Computed values

Q: What does r2SCAN+SOC give for RuIr3 (Cmmm)?
A: The average DOS within approximately ±0.2 eV of the Fermi level is 0.863 states/eV per atom and the mean Fermi velocity ⟨vF⟩ is 6.599 10⁵ m/s.

Task: estimate the PET-OMAD-S (machine-learned potential) result for Cs2HgSnTe4 (I-42m).
Answer: E_form -0.6 eV per atom

Q: What does rigid-ion Morse (force field) give for LiNbO3-type ZnGeO3 (R3c) (+1.8% shear strain between [1-100] and [11-20])?
A: The E_strained − E_unstrained is 1.259 meV/atom and the shearing stress is 2.366 GPa.

Task: estimate the r2SCAN meta-GGA result for FeB2 (Pnma).
Answer: longest B–neighbour distance in the first coordination sphere 2.216 angstrom

Task: estimate the HSE12s result for ordered CuIn0.5Ga0.5 (P4/mmm) (with the lattice vectors of Ir2InGa).
Answer: theoretical band-gap energy 0.0 eV

Task: estimate the GGA-PBEsol result for AgPbF6 (P-1) (with the lattice vectors of AgSnF6).
Answer: average nearest-neighbour interatomic distance 2.061 angstrom and mean Pb-site bond distance (CN = 6) 2.097 angstrom

Task: estimate the HSE06 hybrid DFT result for NiSn (P6_3/mmc).
Answer: average DOS within approximately ±0.4 eV of the Fermi level 0.387 states/eV per atom and highest zone-center phonon frequency of the computed cell 261.7 cm⁻¹

Q: What does SevenNet-l3i5 (machine-learned potential) give for monoclinic BaBiO3 (C2/m) (+2% biaxial strain in the (001) plane)?
A: The lowest Γ-point phonon frequency excluding acoustic modes (imaginary reported as negative) is 25.76 cm⁻¹.

Task: estimate the r2SCAN+D3(BJ)-ATM result for YSbO4 (I4_1/amd).
Answer: lowest Γ-point phonon frequency excluding acoustic modes (imaginary reported as negative) 56.74 cm⁻¹, average ε∞ 3.656, n_avg (long-wavelength limit, mean over directions) 1.912 and linear birefringence (e-ray index minus o-ray index) 0.145

Q: What does GGA-PBEsol give for Sr4SnPbO8 (C2/m) (remark: without LO-TO splitting)?
A: The top zone-centre optical mode is 676 cm⁻¹.

Q: What does MACE-MPA-0 (machine-learned potential) give for ZrTiPd (P4/nmm) (-1.6% biaxial strain in the (001) plane) (remark: without LO-TO splitting)?
A: The top zone-centre optical mode is 281 cm⁻¹.

In the lab, Cd0.25Zn0.75S (alloy, P63mc) shows a band gap of 3.2 eV (film, optical absorption).
Task: estimate the DD-r2SCANH result for CdZn3S4 (Amm2).
Answer: theoretical min. direct gap 3.385 eV

Q: What does r2SCAN meta-GGA give for CaMgGa2Al (I-4m2)?
A: The average volume per atom is 21 Å³ per atom.

Task: estimate the MS1 result for HfTaAl2 (Cmmm).
Answer: E_form -0.3 eV per atom

In the lab, BiVO4 (I41/amd) shows a volume of 14.63 Å³/atom (diffraction).
Q: What does GGA-PBEsol give for zircon-type BiVO4?
A: The average volume per atom is 14 Å³ per atom.

Task: estimate the vdW-DF2 result for PbCdSe2 (R3m).
Answer: hole effective mass (harmonic mean over directions) 0.800 m_0

Q: What does r2SCAN0 give for GdTaO4 (P2/c)?
A: The largest local spin magnetic moment μ_spin is 6.960 μ_B.

Task: estimate the r2SCAN meta-GGA result for BaTe3 (P-421m) (remark: doubtful).
Answer: average ε∞ 10.40 and n_avg (long-wavelength limit, mean over directions) 3.225

Experiment gives unstrained LaGaO3 (orthorhombic perovskite, Pnma) a band gap of 4.4 eV.
Q: What does rev-vdW-DF2 give for orthorhombic LaGaO3 ([001], [010] shear strain component = +1.5%)?
A: The theoretical min. direct gap is 3.675 eV.

In experiments on unstrained Cr2Al (I4/mmm), a = 3.004, c = 8.646 Å (298 K) and the density is 5.633 g/cm³ (X-ray).
Q: What does r2SCAN meta-GGA give for C11b Cr2Al (I4/mmm) (-1% uniaxial strain along [100])?
A: The c is 8.666 angstrom, the volumetric mass density is 5.896 g cm⁻³, the average nearest-neighbour interatomic distance is 2.438 angstrom, the minimum first-shell distance around Cr is 2.350 angstrom, the longest Cr–neighbour distance in the first coordination sphere is 2.350 angstrom and the mean lateral strain ε_lat is 0.272 %.

Task: estimate the GGA-PBEsol result for RbZnI3 (Cmc2_1).
Answer: highest zone-center phonon frequency of the computed cell 195.2 cm⁻¹

Q: What does HSE06 hybrid DFT give for ordered Ta2.5Nb0.5C2 (P4/m) (at p = 6 GPa)?
A: The average DOS within approximately ±0.2 eV of the Fermi level is 0.312 states/eV per atom.

Task: estimate the r2SCAN meta-GGA result for Li2YScSe2S2 (P2/m) (remark: doubtful).
Answer: electron band mass 0.54 m_0

Q: What does GGA-PBEsol give for In2SbN (P-4m2)?
A: The average volume per atom is 24 Å³ per atom.

Task: estimate the rVV10 result for ordered TiS0.5Se1.5 (Pm).
Answer: average DOS within approximately ±0.2 eV of the Fermi level 0.277 states/eV per atom

Experimentally, CO2 (alpha-CO2 (cubic), Pa-3) has a highest zone-centre phonon of 2344 cm⁻¹ (film, 65 K, infrared transmission spectroscopy).
Task: estimate the PBEsol+D3(BJ) result for CO2 (R-3m) (at p = 6 GPa) (remark: without LO-TO splitting).
Answer: top zone-centre optical mode 2321 cm⁻¹

As measured, WS2 (P63/mmc) has a highest zone-centre phonon of 438.3 cm⁻¹ (powder, 300 K, infrared reflectance).
Q: What does r2SCAN+D3(BJ) give for tungstenite (WS2) (P6_3/mmc) (remark: without LO-TO splitting)?
A: The top zone-centre optical mode is 444 cm⁻¹.

Task: estimate the HSE06 hybrid DFT result for Sr3SSe2 (P-3m1).
Answer: average volume per atom 30 Å³ per atom

Q: What does HSE06 hybrid DFT give for BeOsSn (I4mm)?
A: The electron band mass is 0.44 m_0.

Q: What does r2SCAN meta-GGA give for Pd3Sn (Pmmn)?
A: The lowest Γ-point phonon frequency excluding acoustic modes (imaginary reported as negative) is 63.52 cm⁻¹.

Task: estimate the DFT-LDA result for ScCu2 (P6/mmm) (with the lattice vectors of ScZn2).
Answer: theoretical band-gap energy 0.0 eV

Task: estimate the PET-OMAD-S (machine-learned potential) result for AlBP2 (P-4m2) (-0.5% biaxial strain in the (001) plane).
Answer: average volume per atom 16 Å³ per atom